compound & symmetry & case & theory & remark & result & expt. \\
\hline
NaReO$_{4}$ & No. 141 & - & LDA & - & electron effective mass 3.00 m_e & - \\
Pt3S4 & Fd-3m & on the lattice of Ni3S4 & PBEsol & - & theoretical min. direct gap 1.092 eV & - \\
NaBiZr2O6 & R3 & +2% biaxial strain in the (10-10) plane, other dimensions held & r²SCAN & without LO-TO splitting & highest-frequency Γ mode without LO–TO splitting 757 cm-1 & - \\
NiCuAl2 & P3m1 & - & PBEsol & - & minimum optical phonon frequency ω$_{min}$ at the Γ point (imaginary modes negative) 99.93 cm-1 & - \\
HfZrGe2O8 & I-4 & - & HSE06@PBE & - & theoretical energy band gap 5.89 eV & - \\
SnGe & F-43m & - & PBEsol & - & a 6.109 Å; mass per unit volume 5.574 g/cm^3; avg. NN distance r$_{NN}$ 2.645 Å; minimum first-shell distance around Sn 2.645 Å; maximum first-shell Sn–neighbour separation r$_{max}$ 2.645 Å & - \\
BiSb$_{3}$Te$_{6}$ & - & isolated sheet & PBE & - & E$_{vac}$ − E$_{VBM}$ 5.12 eV & - \\
RbSn$_{2}$As$_{3}$O$_{12}$ & No. 148 & - & PBEsol & - & theoretical energy band gap 2.56 eV & - \\
Sc2AsN & Cm & - & PBEsol & - & mass per unit volume 3.926 g/cm^3; avg. NN distance r$_{NN}$ 2.211 Å; a 7.069 Å; lattice parameter b 11.87 Å; unit-cell edge length c 5.411 Å; conventional-cell β 90.00 ° & - \\
AlB2-type ScB$_{2}$ & - & - & r²SCAN & - & near-Fermi-level density of states (DOS, window half-width ≈ 0.2 eV) 0.281 states/eV per atom; Fermi velocity averaged over the Fermi surface 6.317 10⁵ m/s & - \\
InGaAl2N4 & I-4, #82 & at 10 GPa & r²SCAN & - & theoretical energy band gap 2.86 eV & - \\
BaAg$_{2}$ZrTe$_{4}$ & No. 35 & +1% uniaxial strain along [010], other dimensions held & AM05 & - & theoretical min. direct gap 1.551 eV & - \\
BaPb$_{2}$As$_{2}$O$_{8}$ & No. 1 & - & GLLB-SC & - & m$_{h}$* (harmonic average over directions) 1.839 m_e & - \\
Na6Cl5Br & Cmmm & -1% biaxial strain in the (010) plane & PBE & - & electron effective mass 0.39 m_e & - \\
tetragonal BaTiO3 & P4mm & +2.4% biaxial strain in the (100) plane & PET-OMAD-S (machine-learned potential) & - & mean atomic volume 13.1 Å3/atom & unstrained BaTiO3 (P4mm): volume = 12.86 Å³/atom (diffraction) \\
Zr$_{3}$VC$_{4}$ & No. 221 & - & PET-OMat-S (machine-learned potential) & - & polycrystalline longitudinal elastic wave velocity v$_{l}$ 8.316 km s⁻¹; polycrystalline transverse sound velocity 5.034 km s⁻¹; Debye temperature from elastic wave velocities 721.1 K & - \\
BaZnAsF & No. 129 & - & PBEsol & - & heat of formation -1.88 eV atom⁻¹ & - \\
2H-MoTe$_{2}$ & - & - & SevenNet-l3i5 (machine-learned potential) & doubtful: it includes the strain energy of another functional's geometry & heat of formation -0.30 eV atom⁻¹ & MoTe2 (P21/m): formation enthalpy = -84 kJ/mol (powder, 298.15 K, quoted from O'Hare and Hope) \\
aktashite (Cu$_{6}$Hg$_{3}$As$_{4}$S$_{12}$) & - & +3% uniaxial strain along [0001] & PBEsol & - & a 13.52 Å; unit-cell edge length c 9.526 Å; mass per unit volume 5.507 g/cm^3; avg. NN distance r$_{NN}$ 2.308 Å; minimum first-shell distance around Hg 2.535 Å; maximum first-shell Hg–neighbour separation r$_{max}$ 2.568 Å & unstrained Cu6Hg3As4S12 (R3): a = 13.75, c = 9.36 Å (diffraction); unstrained Cu6Hg3As4S12 (aktashite, R3): density = 5.5 g/cm³ \\
MoWO$_{6}$ & No. 123 & - & PET-OMat-S (machine-learned potential) & - & elastic stiffness constant C$_{44}$ 67.51 GPa; Poisson's ratio (Voigt–Reuss–Hill average) 0.252; polycrystalline longitudinal elastic wave velocity v$_{l}$ 8.171 km s⁻¹; polycrystalline transverse sound velocity 4.703 km s⁻¹; Debye temperature from elastic wave velocities 643.3 K & - \\
TaNbO$_{5}$ & No. 11 & +3% biaxial strain in the (001) plane, other dimensions held & HSE06@PBE & - & theoretical min. direct gap 3.703 eV & - \\
Al$_{2}$PAs & No. 8 & -1.6% biaxial strain in the (001) plane & PET-OMat-S (machine-learned potential) & - & mean atomic volume 21.6 Å3/atom & - \\
NbZrC$_{2}$ & No. 129 & - & SevenNet-l3i5 (machine-learned potential) & - & elastic stiffness constant C$_{44}$ 125.7 GPa; Poisson's ratio (Voigt–Reuss–Hill average) 0.240; polycrystalline longitudinal elastic wave velocity v$_{l}$ 8.057 km s⁻¹; polycrystalline transverse sound velocity 4.714 km s⁻¹; Debye temperature from elastic wave velocities 673.6 K & - \\
WSiC$_{2}$ & No. 186 & +1.5% biaxial strain in the (0001) plane & PET-OMat-S (machine-learned potential) & without LO-TO splitting & highest-frequency Γ mode without LO–TO splitting 728 cm-1 & - \\